Computed values

Formula & Symmetry & Theory & Remark & Net magnetic moment [μB/atom] & experiment \\
\hline
triclinic rubidium pyroselenite & #1 & r²SCAN+rVV10 & - & 0.00 & - \\
tetragonal Cd₂GeTe₄ & #82 & r2SCAN meta-GGA & - & 0.00 & - \\
θ-Al2O3 & C2/m & r²SCAN+rVV10 & - & 0.00 & - \\
orthorhombic Nd₃Ni₂Sn₇ & #65 & r2SCAN meta-GGA & 4f moments left out & 0.00 & - \\
hexagonal strontium indate & #182 & r2SCAN meta-GGA & - & 0.00 & - \\
orthorhombic ScCuZn & #38 & r2SCAN meta-GGA & - & 0.00 & - \\
trigonal Ge₃TeSe₂ & #164 & DFT (PBEsol) & - & 0.00 & - \\
orthorhombic TaNiGe & #62 & DFT (PBEsol) & - & 0.00 & - \\
tetragonal Sc₄AsS₃ & #139 & r²SCAN+rVV10 & - & 0.00 & - \\
hexagonal OsSb & #194 & r2SCAN meta-GGA & - & 0.00 & - \\
monoclinic thallium molybdate & #5 & r²SCAN+rVV10 & - & 0.00 & - \\
hexagonal Ti₁₂AlSi₃C₈ & #194 & r2SCAN meta-GGA & - & 0.00 & - \\
tetragonal KAlTe₂ & #140 & HSE06+D3 & - & 0.00 & - \\
monoclinic double perovskite Lu₂NiMnO₆ & - & r²SCAN+U & - & 0.50 & saturation moment per atom = 0.52 μB (2.5 K, magnetometry) \\
Cd2ZnTe2Se & Imm2 & HSE06 hybrid DFT & - & 0.00 & - \\
monoclinic Nb₂PtTe₆ & #12 & vdW-DF-cx & - & 0.00 & - \\
rhombohedral Th₂CN & #166 & r²SCAN+rVV10 & - & 0.00 & - \\
monoclinic Sc₅Mo₂ & #12 & r2SCAN meta-GGA & - & 0.00 & - \\
tetragonal Pd₄Au & #87 & r2SCAN meta-GGA & - & 0.26 & - \\
cubic Ni₂NbIn & #225 & r2SCAN meta-GGA & - & 0.00 & - \\
ZnAl2Se2S2 & C2 & r2SCAN meta-GGA & - & 0.00 & - \\
cubic CaHo₂O₄ & #227 & HSE06 hybrid DFT & 4f moments left out & 0.00 & - \\
triclinic ordered LaSe₁.₇₅S₀.₂₅ & #1 & r²SCAN+D4 & - & 0.00 & - \\
triclinic BaGa₂SiS₆ & #1 & r²SCAN+rVV10 & - & 0.00 & - \\